Computed values

We ran r2SCAN on gamma TiAl and found that its cell volume per atom is 16.0 Å3/atom.
We ran r2SCAN+rVV10 on orthorhombic SiTe (Cmc21) and found that its cell volume per atom is 28.7 Å3/atom.
When tetragonal BaSO4 (I41/amd) is calculated with PET-OMAD-S (machine-learned potential), the cell volume per atom is 16.0 Å3/atom. As measured, BaSO4 (Pnma) has a volume of 14.44 Å³/atom (293 K, diffraction).
We ran r2SCAN on TiV2C (Cmcm) and found that its cell volume per atom is 11.4 Å3/atom.
When triclinic MgBi2F12 (P-1) is calculated with LDA, the cell volume per atom is 12.3 Å3/atom.
We ran vdW-DF-C09 on orthorhombic InTe (Fmm2) and found that its cell volume per atom is 35.5 Å3/atom. In experiments on InTe (Fm-3m), the volume is 29.22 Å³/atom (diffraction).
When PdSb2 (Pnnm) (-1.2% uniaxial strain along [010]) is calculated with SCAN, the cell volume per atom is 23.3 Å3/atom. When unstrained PdSb2 (Pa-3) is measured, the volume is 22.51 Å³/atom (diffraction).
When 1T-ZrTe2 (P-3m1) (uniaxial strain ε = +1% along [11-20]) is calculated with BEEF-vdW, the cell volume per atom is 32.3 Å3/atom.
When orthorhombic IrAl5 (Pmmm) is calculated with PBEsol, the cell volume per atom is 15.0 Å3/atom.
We ran PET-MAD-S 1.6 (machine-learned potential) on hexagonal YZrCu2Ga2 (P-6m2) and found that its cell volume per atom is 17.8 Å3/atom.
We ran HSE06 on orthorhombic TaCo2Al2 (Fmmm) and found that its cell volume per atom is 14.0 Å3/atom.
We ran mBEEF on LuScAu2O6 (P2/m) (+3% biaxial strain in the (100) plane) and found that its cell volume per atom is 14.1 Å3/atom.
We ran WC on tetragonal CuGeP2 (I-42d) and found that its cell volume per atom is 18.5 Å3/atom.
When Pb6SSe5 (C2/m) (-1% biaxial strain in the (100) plane) is calculated with PBEsol, the cell volume per atom is 27.7 Å3/atom.
We ran PET-OMat-S (machine-learned potential) on monoclinic MgBe2ZnSe3S (Cm) and found that its cell volume per atom is 20.2 Å3/atom.
When tetragonal IrNiSb (P4/nmm) is calculated with HSEsol, the cell volume per atom is 14.8 Å3/atom.